| formula | symmetry | theory | result | observed |
|---|---|---|---|---|
| La$_4$O$_5$Cl$_2$ | R-3m, no. 166 | r²SCAN, of the electrons alone, at long wavelengths | birefringence magnitude 0.105; index of refraction 1.955 | - |
| Li$_2$Zn$_2$GeTe$_5$ | C2, no. 5 | r²SCAN with spin-orbit coupling | r²SCAN valence-band split-off gap Δ$_{so}$ 0.830 eV; r²SCAN spin-splitting energy ΔE at the VBM 12 meV; valence-band-edge Rashba constant calculated with r²SCAN 0.33 eV Å; r2SCAN share of the spin texture along one axis near the VBM 95 %; r2SCAN overall share of valence-band-edge spins along a single axis 80 % | - |
| NbO$_2$F (niobium dioxyfluoride) | P-6m2, no. 187 | DFT (PBEsol) | mass density 3.67 g/cm3 | NbO2F (Pm-3m): density = 4 g/cm³ |
| La$_4$Ge$_3$S$_{12}$ | R3c, no. 161 | r²SCAN+rVV10 with independent particles and HSE06's gap | ε$_∞$ (IPA) 6.38; Abbe's number 13.3; variation of the optical absorption onset with polarisation 0.04 eV; maximum theoretical power conversion efficiency (PCE) of a solar absorber layer 500 nm thick 3.1 %; absorption coefficient at 589 nm 0.00 per μm | - |
| ScAlSi | Cmcm | isotropic Eliashberg theory in PBEsol | superconducting transition temperature from isotropic Eliashberg theory 0.0 K | - |
| Nb2CN | P-6m2 | DFT (PBEsol) | mass density 8.03 g/cm3; electronic DOS g(E$_F$) 0.50 per eV per atom | - |
| TiOF | Pmn21 | DFT (r2SCAN) | largest atomic magnetic moment 0.67 μB; μ_0M_s 0.34 T; magnetic energy difference ΔE = E$_{other}$ − E$_{FM}$ (lowest-energy other order) 1 meV per magnetic atom | - |
| BiNbO$_4$ (bismuth niobate) | C2/c, no. 15 | DFT (r2SCAN) | mean atomic volume 13 Å³ per atom | BiNbO4 (P-1): volume = 13.55 Å³/atom (diffraction) |
| La$_2$O$_2$Se (lanthanum oxyselenide) | P-3m1, no. 164 | DFT (r2SCAN) | static ε$_r$ 16 | - |
| NaAcTe$_2$ | R-3m, no. 166 | hybrid DFT (HSE06) | calculated band gap 2.4 eV | - |
| Fe2Ge | Pbcm | DFT (r2SCAN) | mean atomic volume 13 Å³ per atom | - |
| CrSeI | Pmma, no. 51 | DFT (r2SCAN) | formation enthalpy -0.6 eV per atom | - |
| K2Li2GeSe4 | C222 | DFT (r2SCAN) | mean atomic volume 26 Å³ per atom | - |
| MgHgZn | P6$_3$/mmc, no. 194 | DFT (r2SCAN) | formation enthalpy -0.1 eV per atom | - |
| B20 PdGa | - | DFT (r2SCAN) | energy width of the hyperbolic regime 0.00 eV; C*$_{ab}$ 9; L* 82; a* (CIE 1976 L*a*b*) -6; color coordinate b* 7; lowest plasma energy ħω_p over all polarisations 4.71 eV | - |
| TaI2ClF6 | C2/c | hybrid DFT (HSE06) | calculated band gap 2.1 eV | - |